Calculated properties

When orthorhombic Sn2CO6 [C222, orthorhombic] is calculated with HSE06@PBE, the calculated smallest direct gap is 3.370 eV.
When hexagonal Ta3V7Ge6 [P-62m, hexagonal] (+3% biaxial strain in the (10-10) plane) is calculated with SevenNet-0 (machine-learned potential), the energy relative to the unstrained structure is 18.11 meV atom⁻¹ and the mean in-plane stress (negative in compression) is 6.236 GPa.
We ran SevenNet-0 (machine-learned potential) on cubic PbCaNbSnO6 [F-43m, cubic] (remark: without LO-TO splitting) and found that its top zone-centre optical mode is 755 cm^-1.
We ran MACE-MPA-0 (machine-learned potential) on rhombohedral PrZnPO [R-3m, rhombohedral] and found that its formation energy is -1.87 eV/atom.
When trigonal Sc3YIn2Ga3N9 [P31m, trigonal] (-3% uniaxial strain along [1-100]) is calculated with PET-MAD-S 1.6 (machine-learned potential), the energy relative to the unstrained structure is 7.490 meV atom⁻¹ and the uniaxial stress (+ tensile, − compressive) is -7.516 GPa.
We ran PBE on orthorhombic ZrTi2Zn2Sn2 [Fmmm, orthorhombic] (-2% biaxial strain in the (010) plane) (remark: doubtful: the average over energy may be far from the value at the Fermi level itself, and can even change the other way) and found that its density of states within about 0.2 eV of the Fermi energy is 0.715 states/eV per atom.
When gamma-tungsten trioxide (+4.5% biaxial strain in the (001) plane) is calculated with PET-OMat-S (machine-learned potential), the volume is 15.4 A^3/atom. In the lab, unstrained WO3 (P21/c) shows a volume of 13.24 Å³/atom (diffraction).
We ran vdW-DF-cx on K2NiF4-type distrontium ruthenate (-2.25% biaxial strain in the (001) plane) and found that its calculated band-gap energy is 0.00 eV.
We ran EAM (force field) on orthorhombic Fe2Co3Pt3 [Pmmm, orthorhombic] and found that its lowest q = 0 optical phonon frequency ν_opt (minus sign if imaginary) is 87.94 cm^-1.
We ran r2SCAN on TiWO5 [Pmm2] (+1.6% uniaxial strain along [010], other dimensions held) and found that its calculated band-gap energy is 0.53 eV.
When hexagonal Ti6GaBSb [P-6, hexagonal] (at 16 GPa) is calculated with r2SCAN, the volume is 14.5 A^3/atom.
We ran PBE on Cs2GeF6 [Fm-3m] and found that its formation energy is -2.77 eV/atom.
We ran MACE-MPA-0 (machine-learned potential) on CoNi2Cu3Sn2 [Pm] and found that its volume is 13.5 A^3/atom.
We ran r2SCAN on monoclinic Ir4CdAlB4 [C2/m, monoclinic] (remark: doubtful: it includes the strain energy of another functional's geometry) and found that its formation energy is -0.31 eV/atom.
When hexagonal Ca3SSe2 [P-6m2, hexagonal] is calculated with PET-OMat-S+D3(BJ) (machine-learned potential), the formation energy is -2.10 eV/atom.
When hexagonal ordered Rb0.5Li0.5Se [P63/mmc, hexagonal] is calculated with PBE+D4 (remark: doubtful: it includes the strain energy of another functional's geometry), the formation energy is -0.65 eV/atom.
When tetragonal Ca2TiSnO6 [P4/mmm, tetragonal] is calculated with r2SCAN, the calculated smallest direct gap is 2.960 eV.
We ran r2SCAN on In2Ga3B3N8 [Pm] and found that its effective mass of electrons is 0.30 m₀.
When an atomically thin sheet of HfSeTe (+6% biaxial strain in its plane) is calculated with HSE06 (remark: doubtful), the VBM depth below vacuum is 5.44 eV.
We ran r2SCAN on an atomically thin sheet of ordered Ta0.75Nb0.25S2 (+2% biaxial strain in its plane) and found that its density of states within about 0.2 eV of the Fermi energy is 0.619 states/eV per atom, its energy relative to the unstrained structure is 13.29 meV atom⁻¹ and its average in-plane stress σ_2D (+ tensile, − compressive) is 3.159 N/m.
When rhombohedral CuAlTi2O6 [R3, rhombohedral] (+1.2% biaxial strain in the (0001) plane) is calculated with MACE-MPA-0 (machine-learned potential), the volume is 10.3 A^3/atom.
When Hf2Mo3N5 [I4/mmm] is calculated with LDA (remark: doubtful), the density of states within about 0.2 eV of the Fermi energy is 0.470 states/eV per atom.
When PbSb2O6-type strontium metaantimonate [P-31m, trigonal] (+3% biaxial strain in the (0001) plane, other dimensions held) is calculated with CHGNet 0.3.0 (machine-learned potential), the energy relative to the unstrained structure is 19.62 meV atom⁻¹ and the mean in-plane stress (negative in compression) is 6.580 GPa.
We ran PBEsol on rhombohedral silver cobalt oxide [R-3m, rhombohedral] (+1.5% uniaxial strain along [0001]) and found that its lowest q = 0 optical phonon frequency ν_opt (minus sign if imaginary) is 87.89 cm^-1.
When rhombohedral InGaMgO4 [R3m, rhombohedral] is calculated with PBE, the volume is 12.1 A^3/atom.
We ran PBE on Al4PAs3 [Amm2] and found that its calculated band-gap energy is 1.35 eV.
We ran HSE06 on cubic yttrium nitride [Fm-3m, cubic] (on the lattice of LuN) and found that its calculated band-gap energy is 0.94 eV. When unstrained YN (Fm-3m) is measured, the band gap is 1.5 eV.
We ran LDA on orthorhombic RhIr3O8 [Cmmm, orthorhombic] (remark: without LO-TO splitting) and found that its top zone-centre optical mode is 792 cm^-1.
When HfPtS4 [P2/m] (-2% uniaxial strain along [100]) is calculated with PBE, the calculated band-gap energy is 0.59 eV.
When orthorhombic Si2CN4 [Aea2, orthorhombic] (-2.4% biaxial strain in the (001) plane) is calculated with HSE06@PBE, the calculated band-gap energy is 5.80 eV.
When rock-salt lutetium bismuthide [Fm-3m, cubic] is calculated with PBEsol, the unit-cell edge length a is 6.132 angstrom, the mass per unit volume is 11.06 g/cm³, the mean distance to the closest neighbouring atom is 3.066 angstrom, the shortest center-to-vertex distance in the Bi coordination polyhedron is 3.066 angstrom and the d_max from Bi to its first coordination shell is 3.066 angstrom. In experiments on it, a = 6.14 Å (polycrystal, X-ray diffraction).
We ran rSCAN on Ru7Si4 [P-6m2] (on the lattice of Ni7Si4) and found that its density of states within about 0.4 eV of the Fermi energy is 0.769 states/eV per atom.